Calculated properties

r2SCAN meta-GGA predicts that a film, in (10-10) orientation, of MnSb (thickness ≈ 10 Å) has a magnetic moment of 1.77 μ_B/atom.

HSE06 hybrid DFT predicts that a (010)-oriented Li₂CoTiO₄ surface [C2/m, #12] (7.4 Å thick film) has a magnetic moment of 0.38 μ_B/atom.

r2SCAN meta-GGA predicts that CrGe₂SeS₂ [Immm, #71] has a magnetic moment of 0.67 μ_B/atom.

GGA-PBEsol predicts that a (001)-oriented VO₂ surface [Pnma, #62] (8.4 Å thick film) has a magnetic moment of 0.33 μ_B/atom.

optB88-vdW predicts that a free-standing 2D crystal of CoSb₂Te₄ [R-3m, #166] (layer count 1) has a magnetic moment of 0.16 μ_B/atom.

optB88-vdW gives the (001) surface of FeRu [Fd-3m] (3.7 Å film) (remark: not the ground state) a magnetic moment of 1.44 μ_B/atom.

GGA-PBE gives a (11-20)-oriented Mn₂SbBi surface [P-6m2, #187] (8.4 Å thick film) a magnetic moment of 1.77 μ_B/atom.

GGA-PBEsol predicts that KRbCrF₆ [F-43m, #216] has a magnetic moment of 0.22 μ_B/atom.

GGA-PBE gives a (111) film of Fe (about 8 Å thick, with Ni for the outermost Fe) a magnetic moment of 2.24 μ_B/atom.

DFT-LDA predicts that α-TiCl3 [R-3] has a magnetic moment of 0.25 μ_B/atom.

r2SCAN meta-GGA predicts that half-Heusler MnNiAs has a magnetic moment of 1.34 μ_B/atom.

r2SCAN+rVV10 predicts that fcc Co has a magnetic moment of 1.80 μ_B/atom. Experiment gives it a saturation moment per atom of 1.8 μB (fcc).

HSEsol predicts that a free-standing 2D crystal of CrSiTe₃ [R-3, #148] (2-layer) has a magnetic moment of 0.60 μ_B/atom.

GGA-PBE gives EuGa4 [I4/mmm] a magnetic moment of 1.37 μ_B/atom. In the lab, EuGa4 (I4/mmm) shows a saturation moment per atom of 1.38 μB (single crystal, in a saturating field, saturation magnetization).

AM05 predicts that ordered Mg₀.₅Cd₀.₅HfRe₂Fe₂ [P1, #1] has a magnetic moment of 0.36 μ_B/atom.

WC predicts that a (100)-oriented Fe₂CoNi surface [Pmma, #51] (3.5 Å thick film) has a magnetic moment of 2.04 μ_B/atom.

GGA-PBEsol predicts that Cr₂SbTe [P-6m2, #187] has a magnetic moment of 1.51 μ_B/atom.

GGA-PBEsol gives a (110)-oriented Fe₅Co₂Ni₃ surface [P2/m, #10] (6.4 Å thick film) a magnetic moment of 1.90 μ_B/atom.

MS2 gives a (010)-oriented Li₂MnO₂F surface [Cc, #9] (4.4 Å thick film) a magnetic moment of 0.67 μ_B/atom.

GGA-PBEsol gives CdCoO₂ [R-3m, #166] a magnetic moment of 0.76 μ_B/atom.

PBE+U gives HfNbV₂O₈ [Pmmm, #47] a magnetic moment of 0.25 μ_B/atom.

DFT-LDA gives CrPd₃Co₂O₆ [C2/m, #12] a magnetic moment of 0.24 μ_B/atom.

GGA-PBE gives CaMn₂Ge₂ [I4/mmm, #139] a magnetic moment of 0.86 μ_B/atom.

GGA-PBEsol gives a (11-20)-oriented Rb₂LiFeF₆ surface [P-3m1, #164] (12.1 Å thick film) a magnetic moment of 0.50 μ_B/atom.

GGA-PBE predicts that tetragonal Fe₂As has a magnetic moment of 1.11 μ_B/atom.

GGA-PBE predicts that a (11-20)-oriented WCo surface [P-6m2, #187] (5.4 Å thick film) has a magnetic moment of 0.32 μ_B/atom.

GGA-PBE gives FeBiI [Pmn2₁, #31] a magnetic moment of 0.73 μ_B/atom.

WC gives a (111)-oriented Cu3Au-type Pt₃Mn surface (4.5 Å thick film) a magnetic moment of 1.18 μ_B/atom.

vdW-DF-cx gives a (111)-oriented L12 Ni₃Fe surface [Pm-3m, #221] (8.2 Å thick film) a magnetic moment of 1.21 μ_B/atom.

GGA-PBEsol gives a (0001)-oriented ilmenite-type CoTiO₃ surface (4.6 Å thick film) a magnetic moment of 0.60 μ_B/atom.

GGA-PBE predicts that a (10-10)-oriented PdCo₂ surface [P-3m1, #164] (4.6 Å thick film) has a magnetic moment of 1.34 μ_B/atom.

r2SCAN+rVV10 predicts that a free-standing 2D crystal of 1T-CrTe₂ (3-layer) has a magnetic moment of 0.86 μ_B/atom.